Calculated properties

Calculations on a sheet of MoSeTe (two layers, turned 180°, Te over Se) with LDA yield a computed minimum direct band gap of 0.732 eV.

Measurements on FeSb2 (Pnnm) find a volume of 20.32 Å³/atom (diffraction). With PBE, we obtain for FeSb2 (Pnnm) a mean atomic volume of 20.6 Å³/atom.

With HSE06, we obtain for a free-standing 2D crystal of bismuth triselenide a computed Eg of 1.50 eV.

Calculations on AlPS2Se2 (P-4) with PBE+rVV10L yield a CBM effective mass of 0.75 mₑ.

Calculations on a free-standing 2D crystal of vanadium(IV) sulfide (bilayer, one layer rotated by 180°, S directly above V) with LDA yield a density of electronic states g(E) within roughly 0.2 eV on either side of the Fermi level of 0.958 states/eV per atom and a maximum site-projected spin moment of 0.000 Bohr magnetons.

Calculations on a sheet of Ge2SbBiSe5 with PET-MAD-S 1.6 (machine-learned potential) (remark: doubtful: it includes the strain energy of another functional's geometry) yield a formation energy per atom of -0.25 eV atom⁻¹.

Calculations on arsenic sulfoiodide (Pnma) with GLLB-SC yield a CBM effective mass of 0.29 mₑ.

With optB86b-vdW, we obtain for a free-standing 2D crystal of molybdenum(IV) telluride (bilayer, one layer rotated by 180°, Te directly above Mo) a conduction band minimum below the vacuum level of 4.03 eV.

Calculations on a free-standing 2D crystal of BiS4SbSn (bilayer, parallel stacking, S over Sb) with LDA yield a binding energy per unit area between the two layers of 0.238 J/m^2.

With r2SCAN+D3(BJ), we obtain for a sheet of ZnIn2S4 (remark: doubtful: it includes the strain energy of another functional's geometry) a formation energy per atom of -0.75 eV atom⁻¹.

With PET-MAD-S 1.6 (machine-learned potential), we obtain for In3Mg3Si2 (Pm) a mean atomic volume of 22.3 Å³/atom.

Calculations on ordered Al0.5Ga0.5P (P-4m2) (m/n superlattice, m = 3, n = 3) with MACE-MPA-0+D3(BJ) (machine-learned potential) yield a mean atomic volume of 20.2 Å³/atom.

With BLYP, we obtain for ordered Hf0.5Zr1.5CN (Cmmm) (m/n superlattice, m = 1, n = 1) (remark: doubtful: it includes the strain energy of another functional's geometry) a formation energy per atom of -1.52 eV atom⁻¹.

Calculations on Co2NiPtSi4 (Pmm2) (m/n superlattice, m = 1, n = 1) with r²SCAN (remark: doubtful) yield a density of electronic states g(E) within roughly 0.4 eV on either side of the Fermi level of 0.419 states/eV per atom.

Calculations on a sheet of YInCl2 with PBE+D3(BJ) (remark: doubtful) yield a work function φ of 4.60 eV.

In the lab, YTaO4 (P2/c) shows a volume of 12.25 Å³/atom (diffraction). Calculations on M'-yttrium orthotantalate (P2/c) with MACE-MPA-0 (machine-learned potential) yield a mean atomic volume of 12.7 Å³/atom.

With LDA, we obtain for TaWCN (P3m1) (1 + 1 superlattice) a density of electronic states g(E) within roughly 0.4 eV on either side of the Fermi level of 0.279 states/eV per atom and a maximum phonon frequency at Γ (simulation cell) of 760.7 cm⁻¹.

With r²SCAN, we obtain for a free-standing 2D crystal of platinum ditelluride (bilayer, 180° twist, Te on top of Te) an E_vac − E_VBM of 4.74 eV.

With GLLB-SC, we obtain for ordered Hf0.5Zr0.5Cl4 (P-1) (m/n superlattice, m = 2, n = 2) (remark: doubtful) a direction-averaged hole mass mh (harmonic mean) of 1.940 mₑ.

Calculations on a sheet of PbHgTe2 (two layers, parallel, Te over a hollow) with MACE-MPA-0+D3(BJ) (machine-learned potential) yield a binding energy per unit area between the two layers of 0.407 J/m^2.

With r²SCAN, we obtain for ordered Hf0.25Zr0.25Ti0.5N (P2/m) (m/n superlattice, m = 2, n = 2) an average distance d_avg from Hf to the 6 nearest atoms of 2.212 Å and an average distance d_avg from Zr to the 6 nearest atoms of 2.234 Å.

With PBEsol, we obtain for CoCuNi (P3m1) a density of electronic states g(E) within roughly 0.4 eV on either side of the Fermi level of 1.068 states/eV per atom, a spin polarisation in the vicinity of the Fermi level of -62.44 % and a maximum site-projected spin moment of 1.583 Bohr magnetons.

With r²SCAN, we obtain for ordered SnSe0.5S1.5 (C2) a CBM effective mass of 0.35 mₑ.

Calculations on a free-standing 2D crystal of molybdenum(IV) selenide (bilayer, one layer rotated by 180°, Se directly above Mo) with PBE+SOC yield an E_vac − E_VBM of 5.03 eV.